Fe2NbSb (space group No. 115) by r2SCAN+rVV10 (remark: the magnetic order is undecided) → largest atomic moment 2.86 μB, magnetisation 0.49 T, size of the spin polarisation at Fermi level 11 %, lead of parallel spins over the best other order 0.0 meV per magnetic atom
CdMn3Se4 (space group No. 51) by r2SCAN+rVV10 → largest atomic moment 4.35 μB, magnetisation 0.00 T, lead of parallel spins over the best other order -135 meV per magnetic atom
NbCrC2 (space group No. 166) by GGA-PBEsol → largest atomic moment 1.22 μB, magnetisation 0.00 T, size of the spin polarisation at Fermi level 0.00 %, lead of parallel spins over the best other order -10 meV per magnetic atom
ordered MoFeGe0.5Si0.5 (space group No. 26) by r²SCAN → largest atomic moment 2.60 μB, magnetisation 0.00 T, size of the spin polarisation at Fermi level 0.00 %, lead of parallel spins over the best other order -34 meV per magnetic atom
Sr6(O2)7 (space group No. 12) by r2SCAN+rVV10 → largest atomic moment 0.57 μB, magnetisation 0.00 T
NiFeVO5 (space group No. 15) by r2SCAN+U → largest atomic moment 3.96 μB, magnetisation 0.00 T, lead of parallel spins over the best other order -77 meV per magnetic atom
NaVWI6 (space group No. 84) by HSE → largest atomic moment 2.61 μB, magnetisation 0.00 T, lead of parallel spins over the best other order -103 meV per magnetic atom
Ru2AgGe (space group No. 225) by r²SCAN → largest atomic moment 0.59 μB, magnetisation 0.26 T, size of the spin polarisation at Fermi level 35 %, lead of parallel spins over the best other order 9 meV per magnetic atom
Y2Cr2S5 (space group No. 14) by r2SCAN+rVV10 (remark: the magnetic order is undecided) → largest atomic moment 3.40 μB, magnetisation 0.26 T, lead of parallel spins over the best other order -19 meV per magnetic atom
Mn3F8 (space group No. 2) by r2SCAN+U → largest atomic moment 4.15 μB, magnetisation 1.09 T, lead of parallel spins over the best other order 1 meV per magnetic atom
YHg2 (space group No. 191) by r²SCAN → largest atomic moment 0.14 μB, magnetisation 0.04 T, size of the spin polarisation at Fermi level 31 %, lead of parallel spins over the best other order 11 meV per magnetic atom
TiNbFe2 (space group Fm-3m) by GGA-PBEsol → largest atomic moment 0.67 μB, magnetisation 0.19 T, size of the spin polarisation at Fermi level 61 %, lead of parallel spins over the best other order 7 meV per magnetic atom
Cu3ZnBeO5 (space group No. 8) by r2SCAN+U → largest atomic moment 0.64 μB, magnetisation 0.00 T, lead of parallel spins over the best other order -19 meV per magnetic atom
MnGeS3 (space group P-1) by r2SCAN+rVV10 → largest atomic moment 4.33 μB, magnetisation 0.00 T, lead of parallel spins over the best other order -87 meV per magnetic atom
V2CoH6 (space group No. 71) by r²SCAN → largest atomic moment 1.32 μB, magnetisation 0.00 T, size of the spin polarisation at Fermi level 0.00 %
MnCoGe2 (space group P63/mmc) by r²SCAN → largest atomic moment 3.23 μB, magnetisation 0.00 T, size of the spin polarisation at Fermi level 0.00 %, lead of parallel spins over the best other order -9 meV per magnetic atom
PrEuTiO4 (space group No. 9) by r2SCAN+U (remark: 4f moments left out) → largest atomic moment 6.62 μB, magnetisation 0.96 T, lead of parallel spins over the best other order 2 meV per magnetic atom
VSbF8 (space group No. 44) by r2SCAN+rVV10 (remark: the magnetic order is undecided) → largest atomic moment 1.54 μB, magnetisation 0.21 T, lead of parallel spins over the best other order 0.0 meV per magnetic atom
Mn3Sb8 (space group No. 15) by r²SCAN → largest atomic moment 3.87 μB, magnetisation 0.44 T, size of the spin polarisation at Fermi level 93 %, lead of parallel spins over the best other order 4 meV per magnetic atom
Fe2Al2Si3 (space group No. 63) by r²SCAN (remark: the magnetic order is undecided) → largest atomic moment 0.31 μB, magnetisation 0.00 T, size of the spin polarisation at Fermi level 0.00 %, lead of parallel spins over the best other order -1 meV per magnetic atom
HgReCl6 (space group R-3) by r2SCAN+rVV10 → largest atomic moment 1.71 μB, magnetisation 0.00 T, lead of parallel spins over the best other order -34 meV per magnetic atom
Heusler Co2FeGe by r²SCAN → largest atomic moment 3.12 μB, magnetisation 1.51 T, size of the spin polarisation at Fermi level 100 %; vs observed: saturation moment per atom = 1.385 μB (full-Heusler)
Co3Si (space group No. 63) by r²SCAN → largest atomic moment 1.93 μB, magnetisation 0.95 T, size of the spin polarisation at Fermi level 3 %, lead of parallel spins over the best other order 47 meV per magnetic atom
CoGa2Se3 (space group No. 164) by r2SCAN+rVV10 → largest atomic moment 1.97 μB, magnetisation 0.06 T, size of the spin polarisation at Fermi level 2 %, lead of parallel spins over the best other order -11 meV per magnetic atom
Hf2Ti3Co8In3 (space group No. 221) by r²SCAN → largest atomic moment 1.25 μB, magnetisation 0.00 T, size of the spin polarisation at Fermi level 0.00 %, lead of parallel spins over the best other order -7 meV per magnetic atom
FeAuSe2 (space group No. 72) by r2SCAN+rVV10 → largest atomic moment 3.32 μB, magnetisation 0.00 T, size of the spin polarisation at Fermi level 0.00 %, lead of parallel spins over the best other order -297.9 meV per magnetic atom
Ni6TiO8 (space group Fm-3m) by r2SCAN+U → largest atomic moment 1.67 μB, magnetisation 0.00 T, lead of parallel spins over the best other order -101.4 meV per magnetic atom
Sr2LaCoO5 (space group No. 5) by r2SCAN+U → largest atomic moment 2.86 μB, magnetisation 0.00 T, lead of parallel spins over the best other order -68 meV per magnetic atom
BaBiCuF7 (space group No. 7) by r²SCAN (remark: the magnetic order is undecided) → largest atomic moment 0.78 μB, magnetisation 0.00 T, lead of parallel spins over the best other order 0.0 meV per magnetic atom
BaLaMnF7 (space group No. 33) by r2SCAN+U (remark: the magnetic order is undecided) → largest atomic moment 4.28 μB, magnetisation 0.40 T, lead of parallel spins over the best other order 0.0 meV per magnetic atom
Ba2P (space group I4/mmm) by r2SCAN+rVV10 (remark: the magnetic order is undecided) → largest atomic moment 0.05 μB, magnetisation 0.03 T, size of the spin polarisation at Fermi level 6 %
AgRuTaO5 (space group P2/m) by r²SCAN → largest atomic moment 1.04 μB, magnetisation 0.00 T, size of the spin polarisation at Fermi level 0.00 %, lead of parallel spins over the best other order -48 meV per magnetic atom